In1 K1 Sc2 Se4 (C2/m, #12) by r2SCAN+rVV10 -> calculated density 4.59 g/cm3, E_compound − E_competing phases 13 meV per atom, cohesive energy Ec 4.48 eV atom⁻¹
Na₂HfF₆ (sodium hexafluorohafnate(IV)) (P-62m, #189) by r2SCAN -> average volume per atom 11.1 Å^3/atom
ordered K₁.₂₅Na₀.₇₅S (P-42m, #111) by HSEsol -> average volume per atom 26.7 Å^3/atom
Ir₂O₃ (diiridium trioxide) (Pbcn, #60) by r2SCAN -> calculated density 13.65 g/cm3, cohesive energy Ec 5.06 eV atom⁻¹
Ag2 Cu1 O4 S1 (I4/mmm, #139) by r2SCAN+D4 -> calculated density 6.16 g/cm3
LiF (P-6m2) by r2SCAN -> theoretical band gap 10.15 eV [measured: LiF (NaCl structure, Fm-3m): band gap = 13.6 eV]
Er2AuCl7 (C2) by vdW-DF3-opt2 (remark: 4f moments left out) -> magnetization M 0.00 Bohr magnetons per atom
Li4V3O8 (P1) by r2SCAN+U -> average volume per atom 9.1 Å^3/atom
Cs2CdIBr3 (Cc) by r2SCAN -> theoretical Eg^dir 3.95 eV
cubic rubidium germanium triiodide by r2SCAN+rVV10 -> magnetization M 0.00 Bohr magnetons per atom
F6 Li1 Pd2 (P4₂nm, #102) by r2SCAN -> maximum magnetic moment on an individual atom 1.29 μ_B, μ0M 0.00 T, energy gain of the FM state over the most stable alternative spin configuration -39.4 meV per magnetic atom
Ba1 Ca1 O4 Th1 (Pmc2₁, #26) by HSE06 -> theoretical Eg^dir 4.91 eV
F5 Sc1 Sr1 (Cmcm, #63) by r2SCAN+rVV10 -> theoretical Eg^dir 6.81 eV
LiO3 (P42nm) by r2SCAN -> calculated density 2.03 g/cm3, E_compound − E_competing phases 180 meV per atom, cohesive energy Ec 3.12 eV atom⁻¹
Cr3 Cs3 Te4 (P6₃/m, #176) by r2SCAN+rVV10 -> formation enthalpy -0.72 eV atom⁻¹
NbF₅ (niobium(V) fluoride) (C2/c, #15) by r2SCAN -> magnetization M 0.00 Bohr magnetons per atom
NaIrSn4 (I4/mcm) by r2SCAN -> shear modulus G 27 GPa, elastic modulus 63 GPa
Mg1 Sb2 Sr2 (Ibam, #72) by PBE -> magnetization M 0.00 Bohr magnetons per atom
NaAgIn2S4 (R-3m) by r2SCAN+rVV10 -> formation enthalpy -0.83 eV atom⁻¹
chlorargyrite (silver monochloride) by AFQMC on cohesion (with the RPA's size correction) -> cohesive energy from auxiliary-field quantum Monte Carlo 2.79 eV atom⁻¹, ratio of the correlation contribution to the total cohesive energy 39 % [measured: cohesive energy = 545 kJ/mol (heats of formation)]
F4 Na1 Ni1 (Cmc2₁, #36) by HSE06 -> average volume per atom 12.3 Å^3/atom
SrCr(BO3)2 (P-1) by r2SCAN+U -> formation enthalpy -2.67 eV atom⁻¹
CuMnMoO5 (C2/c) by r2SCAN+U -> maximum magnetic moment on an individual atom 4.17 μ_B, μ0M 0.00 T, energy gain of the FM state over the most stable alternative spin configuration -22.3 meV per magnetic atom
MoCl₃ (molybdenum(III) chloride) (P-62m, #189) by r2SCAN+rVV10 -> average volume per atom 24.5 Å^3/atom [measured: MoCl3 (C2/c): volume = 22.32 Å³/atom (diffraction)]
Cs1 Mg1 Sc1 Se3 (Cmcm, #63) by HSE06, on r2SCAN+rVV10's cells -> HSE06 bandgap pressure coefficient dE_g/dP -16.5 meV per GPa, band-gap deformation potential ∂Eg/∂ln V calculated with HSE06 0.46 eV
Cd1 Ga4 S1 Sb4 (R3m, #160) by r2SCAN+rVV10 -> magnetization M 0.00 Bohr magnetons per atom
C2 Li1 Mn2 (I4/mmm, #139) by r2SCAN -> average volume per atom 11.7 Å^3/atom
Ba1 Rh2 Sb2 (I4/mmm, #139) by r2SCAN -> calculated density 7.80 g/cm3, cohesive energy Ec 4.37 eV atom⁻¹, electronic density of states at the Fermi level N(EF) 0.75 per eV per atom
I4 Li3 S1 Sb1 (P2₁, #4) by r2SCAN+D4 -> calculated density 3.62 g/cm3, E_compound − E_competing phases 60 meV per atom
Ga1 K1 Te2 (I-42d, #122) by r2SCAN -> average volume per atom 36.4 Å^3/atom
Ca2PN3 (Cmc21) by HSE06 -> theoretical Eg^dir 3.87 eV
NiFe₂O₄ (diiron nickel tetraoxide) (Imma, #74) by r2SCAN -> formation enthalpy -1.55 eV atom⁻¹ [measured: NiFe2O4 (Fd-3m): formation enthalpy = -1081.1 kJ/mol]